First-principles data

Pb substituting for Ga in In2GaN3 (Cc) (1 in 6) was studied in hybrid DFT (HSE06), where its calculated largest eigenvalue gap in the neighborhood of the Fermi level equals 0.830 eV and its calculated energy gap between occupied and unoccupied states equals 0.000 eV.
Cu_Nb in Gd1 Nb1 O4 (C2/c) (1 in 4) was studied in HISS (remark: doubtful), where its calculated largest eigenvalue gap in the neighborhood of the Fermi level equals 2.332 eV. When Gd1 Nb1 O4 (C2/c) is measured, the optical gap is 4.93 eV (from a fit that allows for excitons, at an unstated temperature, by diffuse reflectance, on a powder).
S_F (site 1 of 3) in B1 Ba1 F3 O1 (P21/c) (1 in 24) was studied in hybrid DFT (HSE06), where its calculated largest eigenvalue gap in the neighborhood of the Fermi level equals 4.751 eV, its calculated energy gap between occupied and unoccupied states equals 2.047 eV, its total magnetization of the cell equals 1 μ_B and its largest local spin magnetic moment μ_spin equals 0.463 μ_B.
Within DFT (LDA), a neutral I-on-Br antisite in Na3BrI2 (Immm) (30-atom cell) is found to have a calculated largest eigenvalue gap in the neighborhood of the Fermi level of 3.338 eV and a calculated energy gap between occupied and unoccupied states of 3.338 eV.
Within r²SCAN+rVV10, a neutral Zn vacancy (site 4 of 5) in Hg3Zn5S6Se2 (P3m1) (48-atom cell) (remark: doubtful) is found to have a calculated largest eigenvalue gap in the neighborhood of the Fermi level of 0.348 eV.
Within hybrid DFT (HSE06), a neutral Ti vacancy (site 1 of 2) in NaLaTi2O6 (R3) (40-atom cell) is found to have a calculated largest eigenvalue gap in the neighborhood of the Fermi level of 1.769 eV, a calculated energy gap between occupied and unoccupied states of 0.000 eV, a total magnetization of the cell of 4 μ_B and a largest local spin magnetic moment μ_spin of 0.762 μ_B.
Se substituting for N (3-fold site) in CaN6 (Fddd) (2.08% Se) was studied in DFT (PBEsol) (remark: doubtful), where its calculated largest eigenvalue gap in the neighborhood of the Fermi level equals 1.143 eV.
O1 Zn1 (P3m1) was studied in r²SCANh, where its calculated largest eigenvalue gap in the neighborhood of the Fermi level equals 2.133 eV and its calculated energy gap between occupied and unoccupied states equals 2.133 eV. Experiment gives O1 Zn1 (adamantine, P63mc) a band gap of 3.3 eV (300 K).
Within hybrid DFT (HSE06), Bi_Sn (site 1 of 2) in O8 Si1 Sn3 (Immm) (1 in 9) (remark: doubtful) is found to have a calculated largest eigenvalue gap in the neighborhood of the Fermi level of 1.343 eV.
Within DFT (PBEsol), V_Se (q = 0) (next to 2 Au) in Au1 Bi1 Se3 Sr1 (P21/m) (24-atom cell) is found to have a calculated largest eigenvalue gap in the neighborhood of the Fermi level of 0.482 eV and a calculated energy gap between occupied and unoccupied states of 0.482 eV.
Within WC, As1 Ga3 P2 (C2/m) is found to have a calculated largest eigenvalue gap in the neighborhood of the Fermi level of 0.554 eV and a calculated energy gap between occupied and unoccupied states of 0.554 eV.
Within DD-r²SCANH, Te substituting for I (site 2 of 3) in GeI2 (R-3m) (4.17% Te) (remark: doubtful: the moment doesn't fit the electron count, so bands are partly filled on this k-mesh) is found to have a calculated largest eigenvalue gap in the neighborhood of the Fermi level of 2.060 eV, a calculated energy gap between occupied and unoccupied states of 0.000 eV, a total magnetization of the cell of 0.500 μ_B and a largest local spin magnetic moment μ_spin of 0.162 μ_B. Experimentally, undoped GeI2 (P-3m1) has a band gap of 2.59 eV (optical measurement).
Within M06-SX, Br4 Fe1 Na2 (Cmmm) (remark: doubtful: the run may have ended in a false, metastable or unconverged electronic or spin state) is found to have a calculated largest eigenvalue gap in the neighborhood of the Fermi level of 4.152 eV and a calculated energy gap between occupied and unoccupied states of 4.152 eV.
I_Cl in Au1 Cl1 (I41/amd) (25% I) was studied in evGW0@r²SCAN, where its calculated largest eigenvalue gap in the neighborhood of the Fermi level equals 4.000 eV and its calculated energy gap between occupied and unoccupied states equals 4.000 eV.
Within DFT (LDA), a neutral O vacancy (next to 1 Al) in CdAl2SnO6 (P-3m1) (30-atom cell) is found to have a calculated largest eigenvalue gap in the neighborhood of the Fermi level of 1.470 eV and a calculated energy gap between occupied and unoccupied states of 1.470 eV.
Ag_Cu in CuAu-ordered CuInS2 (12.5% Ag) was studied in hybrid DFT (HSE06), where its calculated largest eigenvalue gap in the neighborhood of the Fermi level equals 1.178 eV and its calculated energy gap between occupied and unoccupied states equals 1.178 eV. Measurements on undoped CuInS2 (I-42d) find a band gap of 1.53 eV (bulk).